NaLiSe in F-43m, no. 216 by r2SCAN => cell volume per atom 22.2 A^3/atom
BaMg2As2 in Fddd, no. 70 by PET-OMAD-S (machine-learned potential) => cell volume per atom 27.1 A^3/atom
MgWS4 in P2/c, -3% biaxial strain in the (100) plane by r2SCAN => cell volume per atom 19.9 A^3/atom
Li6SbAs in P-3m1, no. 164, superlattice with a 2 + 2 repeat by r2SCAN => cell volume per atom 18.0 A^3/atom
Na2HgSiSe4 in I-42m by PBEsol => cell volume per atom 23.4 A^3/atom
Ga4PN3 in Cm, no. 8 by LDA => cell volume per atom 13.4 A^3/atom
Ag3Cu in I4/mmm, no. 139 by optB88-vdW => cell volume per atom 16.3 A^3/atom
YZrZn2 in P4/mmm by optB86b-vdW => cell volume per atom 20.0 A^3/atom
Hf2B in R-3m, no. 166 by r2SCAN+rVV10+SOC => cell volume per atom 16.0 A^3/atom
MgMnSi in P4/nmm by r2SCAN+D3(BJ) (remark: not the ground state) => cell volume per atom 15.4 A^3/atom
SrCuRuGe2 in I-4m2, no. 119 by HISS => cell volume per atom 18.6 A^3/atom
WTi4C5 in P-6m2, no. 187 by PBEsol => cell volume per atom 10.4 A^3/atom
HgZn4SSe4 in R3m, -1% biaxial strain in the (10-10) plane by PBEsol => cell volume per atom 22.6 A^3/atom
In4AlP5 in Imm2, no. 44 by PET-MAD-S 1.6 (machine-learned potential) => cell volume per atom 24.6 A^3/atom
B2 PdCu by TM => cell volume per atom 13.0 A^3/atom; vs measured: volume 13.34 Å³/atom (diffraction)
TaZr3Mo3Al in R3, no. 146 by r2SCAN => cell volume per atom 18.3 A^3/atom
RbScZnCl6 in P312 by PBEsol => cell volume per atom 28.7 A^3/atom
YRh3Ga2 in P6/mmm, no. 191 by PBEsol => cell volume per atom 16.6 A^3/atom
BAl3P3As in Pmm2, no. 25 by PBEsol => cell volume per atom 18.6 A^3/atom
TaRu5 in P-62m by optB88-vdW => cell volume per atom 14.6 A^3/atom
InAl5P3Bi3 in P3m1, no. 156 by PBEsol => cell volume per atom 26.4 A^3/atom
MoSi2C3 in P3m1, no. 156 by PBEsol => cell volume per atom 11.1 A^3/atom
Ti2PtNiGe2 in R3m, no. 160, [0001] axis strained uniaxially by +2% by PBEsol => cell volume per atom 16.1 A^3/atom
Sc3CoAl3Sn2 in P-62m, no. 189 by HSE06 => cell volume per atom 18.9 A^3/atom